Benchmark for tetragonal Heusler Rh2FeSb

Lattice constant c. Calculations give 7.379 Å with PBE, 7.323 Å with r²SCAN and 7.301 Å with PBEsol. Experiment gives 7.016 Å and 6.96 Å.

Lattice constant a. Calculations give 4.046 Å with PBE, 3.986 Å with PBEsol and 4.03 Å with r²SCAN. Experiment gives 5.75 Å (tetragonally distorted Heusler, axis of the distorted Heusler cell).